Simulation summary

Ra2Sc2O5 (space group Pbcm), no spin by r2SCAN => density 6.77 g cm⁻³, cohesive energy per atom 6.10 eV per atom
trigonal CsRaBaPt (space group P3m1) by r2SCAN+rVV10 => E_f -0.44 eV per atom
hexagonal K₂PtPb (space group P6₃/mmc) by r2SCAN+rVV10 => magnetic moment 0.00 μB/atom
Al2GeS4 (space group I4) by r2SCAN+rVV10 => volume per atom 21.6 Å3/atom
monoclinic ZrS₂Cl₂ (space group C2/m) by HSE06+D3 => magnetic moment 0.00 μB/atom
orthorhombic Na₂PbF₆ (sodium hexafluoroplumbate) (space group Immm) by r2SCAN+rVV10 => magnetic moment 0.00 μB/atom
ZnTe grown at 1000 °C (anion share 0.3) with P at a doping level of 10^19 cm⁻³ by VASP (PBEsol with hybrid band edges) => log10 of the free hole concentration p in cm⁻³ 18.99, acceptor binding energy 0.0447 eV, supersaturation in energy terms -0.160 eV
hexagonal InCl (indium(I) chloride) (space group P6₃/mmc) by HSE06 => theoretical band-gap energy 3.02 eV
monoclinic TlAlSi₂As₄ (space group C2/m) by r2SCAN+rVV10 => density 4.68 g cm⁻³, energy above the convex hull of competing phases 43 meV atom⁻¹, cohesive energy per atom 3.67 eV per atom
layer of palladium on the (111) face of iridium by our DFT code (PBE) => mean d-band energy -2.28 eV, lowest energy of exchange with the subsurface layer 0.58 eV, upward shift of OH from the scaling line 0.02 eV, overpotential for the oxygen reduction reaction 0.857 V
HfO2: the (−111) surface of monoclinic HfO2 with 3 O and 2 H added, structure c7dbaf by our DFT code (PBEsol) => energy relative to the initial configuration 0.51 eV
8e15 cm-3 doped 3C-GaN of thickness 10 µm by Golden-rule ionisation rates on PBE orbitals with energies corrected to HSE06 => hole ionisation threshold energy 4.15 eV
orthorhombic tin monosulfide (space group Pnma) by r2SCAN+rVV10 => magnetic moment 0.00 μB/atom
tetragonal ErNi₂Si₂ (space group P4/nmm) by r2SCAN (remark: 4f moments left out) => magnetic moment 0.00 μB/atom
tetragonal KAlS₂ (space group I4/mcm) by r2SCAN => density 2.35 g cm⁻³, energy above the convex hull of competing phases 53 meV atom⁻¹, cohesive energy per atom 4.06 eV per atom
Cu with 0.088% Zr, 150 nm grains and Σ5(310) boundaries by our DFT code (PBE) with saddles => grain-interior solute concentration 0.011 at%, energy change upon segregation ΔE_seg -1.63 eV, log₁₀(τ/h) 6.39
B-tantala (111) surface (space group C2/c) by r2SCAN => valence band maximum below the vacuum level 7.63 eV
orthorhombic LaPtGe₂ (105) surface (space group Immm) by r2SCAN => vacuum work function 3.67 eV
Y2Te3 (space group C2/m) by HSE06 => magnetic moment 0.00 μB/atom
Pd/Cu/Ru(0001) under −0.2% strain at 190 °C by our DFT code (PBE) => mean d-band energy -2.03 eV, lowest energy of exchange with the subsurface layer -0.09 eV, M–CO stretching frequency of atop CO 405 cm⁻¹, fractional coverage of CO 0.39 ML
Mg–P in Ga35In1N36 by HSE06 with charge correction, and PBE+U band edges corrected to HSE06 => trap energy ET − EV 1.104 eV, emission energy 1.72 eV
LiScMg2 (space group Fm-3m) by r2SCAN => density 1.89 g cm⁻³, energy above the convex hull of competing phases 106 meV atom⁻¹, cohesive energy per atom 2.20 eV per atom, total density of states (TDOS) at EF 0.72 per eV per atom
tetragonal BaMg₂Ge₂ (space group I4/mmm) by r2SCAN => volume per atom 24.7 Å3/atom; vs observed: volume 24.71 Å³/atom (diffraction)
trigonal Rh₂SiTe₂ (space group P3̄m1) by r2SCAN => volume per atom 21.1 Å3/atom